Q: What does r2SCAN+D3(BJ) give for monoclinic BiAs7Te12 in Pm?
A: The volume is 31 A^3/atom.

Task: estimate the MACE-MPA-0 (machine-learned potential) result for VSTe in I212121.
Answer: volume 29 A^3/atom

Q: What does r2SCAN give for Cr2NiAg in P4/mmm?
A: The volume is 14 A^3/atom.

Q: What does MACE-MPA-0 (machine-learned potential) give for FeCo3Pd in P-1 (+1.5% uniaxial strain along [010])?
A: The volume is 12 A^3/atom.

Q: What does mBEEF give for infinite-layer LaNiO2 (remark: doubtful)?
A: The volume is 13 A^3/atom.

Q: What does PBEsol give for orthorhombic FePtO3 in Cmmm?
A: The volume is 11 A^3/atom.

Task: estimate the CHGNet 0.3.0 (machine-learned potential) result for monoclinic Si in C2/m.
Answer: volume 22 A^3/atom
When Si (Fd-3m) is measured, the volume is 20.02 Å³/atom (298 K, diffraction).

Q: What does LDA give for monoclinic K2PbHfSe4 in P2/m?
A: The volume is 27 A^3/atom.

Task: estimate the HSE06 result for rhombohedral SrSiF in R-3m.
Answer: volume 20 A^3/atom

Q: What does rev-vdW-DF2 give for SnSTe in Pmna?
A: The volume is 30 A^3/atom.

Task: estimate the MACE-MPA-0 (machine-learned potential) result for tetragonal Ti4Au3 in I4/mmm.
Answer: volume 17 A^3/atom

Q: What does EAM (force field) give for monoclinic TiPdAu6 in C2/m?
A: The volume is 17 A^3/atom.

Q: What does SevenNet-l3i5 (machine-learned potential) give for orthorhombic FeSbP in Pmn2_1?
A: The volume is 16 A^3/atom.

Q: What does PBEsol give for TiMnPtIn in F-43m (remark: doubtful)?
A: The volume is 16 A^3/atom.

Q: What does LDA give for hexagonal Ta4SnC2As in P-6m2 ((0001) biaxial strain, ε = +2.4%)?
A: The volume is 15 A^3/atom.

Q: What does PBEsol give for rhombohedral Ti2Ag5 in R-3m?
A: The volume is 17 A^3/atom.

Task: estimate the PBEsol result for YZrSbO6 in P-31c.
Answer: volume 13 A^3/atom

Task: estimate the vdW-DF-C09 result for La2SeH4 in R-3m.
Answer: volume 15 A^3/atom

Q: What does HSE06 give for TaHg3 in P-6m2?
A: The volume is 20 A^3/atom.

Q: What does PBEsol give for hexagonal Zr6CuTe2 in P-62m?
A: The volume is 21 A^3/atom.

Task: estimate the PBEsol result for trigonal ordered HgS0.25Te0.75 in P3m1.
Answer: volume 32 A^3/atom

Task: estimate the r2SCAN+D3(BJ) result for TaNbTe in P4mm.
Answer: volume 21 A^3/atom

Q: What does PBEsol give for orthorhombic Sc2CoAs in Amm2 ((010) biaxial strain, ε = -2.4%)?
A: The volume is 17 A^3/atom.

Q: What does PET-MAD-S 1.6 (machine-learned potential) give for CaAgSb in P-6m2?
A: The volume is 26 A^3/atom.
Experiment gives CaAgSb (Pnma) a volume of 24.75 Å³/atom (diffraction).